Task: estimate the the filling of voids (a learned potential's choice of filling) result for the radium vanadium fluoride RaVF6 (space group R-3m, No. 166).
Answer: number of Li atoms inserted per formula unit 1

Q: What does r²SCAN give for Be2BC (space group P-3m1)?
A: The ΔHf is 0.05 eV/atom.

Task: estimate the HSE result for As2Se2S (space group C2/m).
Answer: calculated bandgap 1.10 eV
In the lab, As2Se2S (amorphous) shows an optical gap of 1.62 eV (298 K, photon energy where absorption coefficient is about 8 cm-1, optical transmission).

Task: estimate the r2SCAN+rVV10 result for the potassium indium tin selenide KInSn2Se6 (space group P1, No. 1).
Answer: ΔHf -0.68 eV/atom

Task: estimate the DD-r2SCANH with spin-orbit coupling result for the indium gallium phosphide In3GaP4 (space group I-42m, No. 121).
Answer: DD-r²SCANH direct–fundamental gap difference Eg,dir − Eg 0.00 eV

Q: What does r²SCAN give for Li8GdCu intermetallic (space group P4mm, No. 99)?
A: The net magnetic moment μ is 0.03 μB per atom.

Q: What does r2SCAN+U give for the thorium vanadium oxide ThV2O6 (space group Cmmm, No. 65)?
A: The net magnetic moment μ is 0.22 μB per atom.

Q: What does r2SCAN+U give for Sr4Mn2O7 (space group C2/m)?
A: The ΔHf is -2.76 eV/atom.

Task: estimate the r²SCAN result for PrCoGe (space group P4/nmm).
Answer: ΔHf -0.58 eV/atom

Q: What does r²SCAN give for EuPdSn intermetallic (space group Pnma, No. 62)?
A: The density is 8.81 g/cc, the crystal binding energy relative to isolated atoms is 4.04 eV/atom and the electronic density of states at the Fermi level N(EF) is 0.66 per eV per atom.

Q: What does GGA-PBE give for ScPdIn (space group P-62m)?
A: The ΔHf is -0.74 eV/atom.

Task: estimate the r2SCAN+rVV10 result for the rubidium cobalt oxide RbCoO2 (space group I-42d, No. 122).
Answer: shear modulus 31 GPa and modulus of elasticity in tension 79 GPa

Task: estimate the r²SCAN result for the molybdenum nickel boride MoNiB (space group Pnma, No. 62).
Answer: ΔE vs. competing phases 15 meV per atom and electronic density of states at the Fermi level N(EF) 0.59 per eV per atom

Task: estimate the r²SCAN result for GdBi2O4F (space group R-3m, No. 166).
Answer: calculated minimum direct band gap 3.41 eV

Task: estimate the r2SCAN+rVV10 result for the barium thorium sulfide Ba2ThS6 (space group P42/nmc, No. 137).
Answer: density 4.80 g/cc, ΔE vs. competing phases -3 meV per atom and crystal binding energy relative to isolated atoms 5.21 eV/atom

Task: estimate the r2SCAN+U result for V2O3 (vanadium sesquioxide) (space group Ibca, No. 73).
Answer: density 4.78 g/cc and ΔE vs. competing phases -45 meV per atom
As measured, V2O3 (R-3c) has a density of 4.87 g/cm³ (293 K).

Task: estimate the derived from G0W0@HSE06 result for rock-salt CsH (space group Fm-3m) (start: HSE06).
Answer: ΔEg (G₀W₀ − HSE06) 1.64 eV

Task: estimate the an independent-particle absorption spectrum (r2SCAN, shifted to HSE06's gap) result for AcCuS2 (space group Pnma) (gap: HSE06, wavelength: 589, thickness: 500).
Answer: calculated absorption onset relative to the band gap 0.13 eV, spread in the absorption edge across light polarizations 0.61 eV, absorption coefficient at 589 nm 3.10 per μm, theoretical maximum solar cell efficiency for a film 500 nm thick 26.5 %, index of refraction n for 589 nm light 2.90 and birefringence Δn at 589 nm 0.308

Task: estimate the r2SCAN+rVV10 result for the lithium tin telluride Li2SnTe2 (space group P-3m1, No. 164).
Answer: ΔHf -0.77 eV/atom

Task: estimate the r²SCAN result for the yttrium aluminum germanide YAlGe (space group Cmcm, No. 63).
Answer: average volume per atom 20.3 Å³ per atom
As measured, it has a volume of 20.31 Å³/atom (diffraction).

Q: What does r2SCAN+rVV10 give for Co3Mn2O6(OH)4 (space group Cm)?
A: The density is 5.18 g/cc, the ΔE vs. competing phases is 23 meV per atom and the crystal binding energy relative to isolated atoms is 4.64 eV/atom.

Task: estimate the GGA-PBE result for the uranium hafnium tantalum carbide UHfTa2C4 (space group P63/mmc, No. 194).
Answer: net magnetic moment μ 0.09 μB per atom

Q: What does HSE give for the cesium thallium niobium telluride Cs2TlNbTe4 (space group Fddd, No. 70)?
A: The calculated bandgap is 2.22 eV.

Q: What does GGA-PBE give for the potassium hafnium sulfide KHf4S8 (space group F-43m, No. 216)?
A: The ΔHf is -1.45 eV/atom.